Computed values

When Zr₄BiAsP₂ (P6̄m2) is calculated with r2SCAN meta-GGA, the avg. Bader charge (Zr) is 1.62 e, the avg. Bader charge (Bi) is -1.15 e, the avg. Bader charge (As) is -1.49 e and the avg. Bader charge (P) is -1.91 e.
When Ba₂B₂O₅ (barium pyroborate) (Immm) is calculated with r2SCAN meta-GGA, the B–O nearest-neighbor distance is 1.37 angstrom and the Ba–O nearest-neighbor distance is 2.68 angstrom.
We ran r2SCAN meta-GGA on Ba₆O₅F (C2/m) and found that its heat of formation is -2.8 eV/atom.
When C₁₂H₁₉NNiSi (P1̄) is calculated with r²SCAN+rVV10, the hole mass 15° off the bc-plane normal is 3.5 m_e and the hole effective mass mh* at 15° from [010] is 11 m_e.
We ran r2SCAN meta-GGA on Pd₂PtBi₂ (R3̄m) and found that its interband part of Im ε(ω) at a photon energy of 0.5 eV is 104, its interband part of Im ε(ω) at a photon energy of 0.75 eV is 55, its interband part of Im ε(ω) at a photon energy of 1 eV is 36, its interband part of Im ε(ω) at a photon energy of 1.25 eV is 31, its interband part of Im ε(ω) at a photon energy of 1.5 eV is 27 and its interband part of Im ε(ω) at a photon energy of 2 eV is 18.
When ZnNiP₂O₇ (P2₁/c) is calculated with HSE06 hybrid DFT, the largest absolute integrated magnetization in any Ni atomic sphere is 1.75 μ_B.
We ran r2SCAN meta-GGA on Ra₂LaPaO₆ (C2/m) and found that its average volume per atom is 18 A^3/atom.
We ran r2SCAN meta-GGA on RbNiUS3 (Cmcm) and found that its Ni–S nearest-neighbor distance is 2.27 angstrom, its U–S nearest-neighbor distance is 2.67 angstrom and its Rb–S nearest-neighbor distance is 3.37 angstrom.
When Fe₃Ni₁₂Pt (P4/mmm) is calculated with r2SCAN meta-GGA, the plasma frequency ωp is 5.53 eV, the √⟨v_F²⟩ is 4.28 ×10⁵ m/s, the figure of merit ρ0λ is 9.91 ×10⁻¹⁶ Ω m², the plasma frequency along the direction where it is lowest is 5.35 eV, the maximum plasma frequency is 5.62 eV and the ρλ product along the best axis is 9.08 ×10⁻¹⁶ Ω m².
When Ag2Pd14Te9 (I4/m) is calculated with r2SCAN meta-GGA, the average volume per atom is 20 A^3/atom. Experimentally, it has a volume of 18.98 Å³/atom (diffraction).
When Ca₂Pd₃Ga₄Ge (P4̄m2) is calculated with r2SCAN meta-GGA, the worst-axis ρ0λ is 41.6 ×10⁻¹⁶ Ω m².
When FeCu8 (I4/mmm) is calculated with r2SCAN meta-GGA, the minimum Cu–Cu interatomic distance is 2.53 angstrom and the Fe–Cu nearest-neighbor distance is 2.54 angstrom.
We ran r²SCAN+rVV10 on NbTe2 (P-6m2) and found that its plasma frequency ωp is 1.49 eV, its √⟨v_F²⟩ is 2.33 ×10⁵ m/s, its figure of merit ρ0λ is 55.0 ×10⁻¹⁶ Ω m², its plasma frequency along the direction where it is lowest is 0.26 eV, its maximum plasma frequency is 1.82 eV and its ρλ product along the best axis is 37.1 ×10⁻¹⁶ Ω m².
When Cr₂Pd₂C (R3̄m) is calculated with r2SCAN meta-GGA, the net magnetic moment μ is 0.0 μB per atom.
When CaRu₂P₂ (I4/mmm) is calculated with r2SCAN meta-GGA, the ratio of absorption cross-section to particle volume for a small sphere suspended in water at wavelengths of 400 to 700 nm is 17 μm²/μm³ and the ratio of absorption cross-section to particle volume for a small sphere suspended in water at wavelengths of 700 to 1350 nm is 7.0 μm²/μm³.
When TlCeI₄ (C2/m) is calculated with r²SCAN+rVV10, the Ce–I nearest-neighbor distance is 3.09 angstrom and the Tl–I nearest-neighbor distance is 3.46 angstrom.
We ran r2SCAN meta-GGA on C36 MgNi2 (P63/mmc) and found that its asymptotic Curie temperature is 148 K.
We ran r2SCAN meta-GGA on pseudo-orthorhombic CAS2 and found that its m*h (10° off [101]) is 4.7 m_e, its hole effective mass along the b axis is 5.8 m_e and its hole mass 21° off the a-axis is 6.9 m_e.
When Sr₂CuRhO₆ (I4/m) is calculated with r2SCAN meta-GGA, the avg. Bader charge (Sr) is 1.64 e, the avg. Bader charge (Cu) is 1.36 e, the avg. Bader charge (Rh) is 1.86 e and the avg. Bader charge (O) is -1.08 e.
When Ti₂BrCl₃ (Pmn2₁) is calculated with r²SCAN+U+rVV10 shifted to the HSE06 gap, the optical absorption edge at 1 μm⁻¹ (direct transitions only) is 2.81 eV, the calculated energy difference ΔE (absorption onset minus band gap) is 0.22 eV, the optical absorption edge at 10 μm⁻¹ (direct transitions only) is 2.87 eV, the α_dir(589 nm) is 0.00 per μm and the ideal solar conversion efficiency of a 0.5 micron thick PV cell without phonon-assisted absorption is 5.2 %.
When Cs3Bi (Fm-3m) is calculated with r²SCAN+rVV10, the G-modulus is 5.5 GPa, the Young's modulus is 14.2 GPa, the lateral contraction ratio ν is 0.30, the mass density is 5.15 g/cm^3, the B is 11.9 GPa and the universal anisotropy is 6.4. In experiments on it, the density is 4.92 g/cm³ (β).
When Cd₃O₂S (Cc) is calculated with r2SCAN meta-GGA, the elastic tensor component C46 is -10.2 GPa.
When Ca₂SnBi₄ (I4/mmm) is calculated with r²SCAN+rVV10, the mean atoms-in-molecules (AIM) basin volume for Ca is 15.5 Å^3, the mean atoms-in-molecules (AIM) basin volume for Sn is 29.9 Å^3 and the mean atoms-in-molecules (AIM) basin volume for Bi is 40.2 Å^3.
We ran r2SCAN meta-GGA on Y₂Pd₃CuGe₄ (P4̄m2) and found that its bare conduction-electron plasma energy Ep is 5.28 eV, its minimum principal-axis bare plasma energy ħω_p,min is 4.83 eV, its position of the lowest plasmon resonance is 15.16 eV, its Q_LSP (−ε′/ε″) at 633 nm is 0.62, its absorptance averaged over the solar spectrum in the opaque limit is 39 % and its visible light transmittance of a 10 nm film is 40 %.